{"formula": "FrNiH", "sg": "Cmcm", "xc": "DFT-PBEsol", "bulk modulus B [GPa]": 22}
{"formula": "KNaLiVTe4", "sg": "I-4", "xc": "DFT-PBEsol", "C44 [GPa]": 3.40}
{"formula": "Mn4Al4Si3Ge", "sg": "I4mm", "xc": "DFT-HSE06", "remark": "doubtful", "V/N [Å³ per atom]": 16}
{"formula": "SnPtS4", "sg": "P3m1", "case": "SL with (m, n) = (1, 1)", "xc": "r2SCAN+rVV10", "m_h* (harmonic average over directions) [m_0]": 1.190}
{"formula": "Cs2Ba2AsSb", "sg": "P4mm", "xc": "DFT-PBEsol", "bulk modulus B [GPa]": 14}
{"formula": "Sr2SeI2", "sg": "P-3m1", "xc": "vdW-DF2", "C13 [GPa]": 9.32, "C33 [GPa]": 22.57, "C44 [GPa]": 5.52, "Poisson's ratio ν_H in the Hill approximation": 0.282}
{"formula": "Nb2S3O", "sg": "Pm", "xc": "rVV10", "bulk modulus B [GPa]": 51}
{"formula": "RuIr", "sg": "P-6m2", "xc": "LAK", "theoretical energy gap [eV]": 0.0}
{"formula": "Si3Ge2Sn", "sg": "P3m1", "xc": "HSE12", "theoretical minimum vertical band gap [eV]": 0.597}
{"formula": "m-LaNbO4", "case": "(010) biaxial strain, ε_∥ = +2%, ε_⊥ = 0", "measured": "LaNbO4 (C2/c): highest zone-centre phonon = 803 cm⁻¹ (at room temperature, by Raman spectroscopy, on a polycrystal)", "xc": "DFT-PBEsol", "remark": "without LO-TO splitting", "maximum zone-center phonon frequency (no LO-TO splitting) [cm^-1]": 772}
{"formula": "Be2AuGaSe4", "sg": "I-42m", "xc": "PBEsol+D3(BJ)", "Θ_D (elastic) [K]": 272.0}
{"formula": "ReSi", "sg": "P213", "measured": "volume = 13.61 Å³/atom (diffraction)", "xc": "vdW-DF3-opt2", "V/N [Å³ per atom]": 14}
{"formula": "CoPt8", "sg": "I4/mmm", "case": "ε_biax = -0.75% in the (001) plane", "xc": "DFT-PBEsol", "V/N [Å³ per atom]": 15}
{"formula": "Ba2SrMgS4", "sg": "Cmmm", "xc": "DFT-r2SCAN", "density ρ [g cm⁻³]": 3.730, "average nearest-neighbour interatomic distance [angstrom]": 2.885, "a-axis length [angstrom]": 8.644, "lattice constant b [angstrom]": 12.12, "cell length c [angstrom]": 4.376, "mean distance d_avg of the 6 nearest atoms from the Mg site [angstrom]": 2.941}
{"formula": "AlTlSb2", "sg": "I-42d", "case": "at the lattice parameters of AlTlBi2", "xc": "DFT-r2SCAN", "lowest optical phonon frequency at Γ (imaginary shown as negative) [cm^-1]": 37.59}
{"formula": "CuAu-ordered GaAlAs2", "case": "under an applied pressure of 2 GPa", "xc": "DD-PBE0", "theoretical energy gap [eV]": 1.7}
{"formula": "Ru3Al5", "sg": "P2/m", "xc": "DFT-HSE06", "bulk modulus B [GPa]": 132}
{"formula": "CaCu2Se2", "sg": "P-3m1", "xc": "OFR2", "formation energy [eV per atom]": -0.9}
{"formula": "Ge2SeS", "sg": "Pmc2_1", "measured": "Ge2SeS (alloy, Pnma): band gap = 1.28 eV (optical absorption)", "xc": "QSGW", "theoretical energy gap [eV]": 1.5}
{"formula": "Ga4P2AsSb", "sg": "P-42m", "xc": "PET-OMAD-S (machine-learned potential)", "formation energy [eV per atom]": -0.3}
{"formula": "epsilon-Ag3Sn", "sg": "Pmmn", "case": "uniaxial strain ∥ [010]: +0.75%", "xc": "DFT-HSE06", "density of electronic states g(E) within roughly 0.2 eV on either side of the Fermi level [states/eV per atom]": 0.210, "energy relative to the unstrained structure [meV per atom]": 0.271, "uniaxial tensile stress (negative in compression) [GPa]": 0.597}
{"formula": "Ta5W", "sg": "Cmmm", "xc": "DFT-HSE06", "density of electronic states g(E) within roughly 0.2 eV on either side of the Fermi level [states/eV per atom]": 0.902}
{"formula": "AgAlSe2", "sg": "P6_3/mmc", "xc": "DFT-PBEsol", "remark": "doubtful", "static k value": 11}
{"formula": "Co2PdNi2", "sg": "C2/m", "xc": "EAM (force field)", "V/N [Å³ per atom]": 12}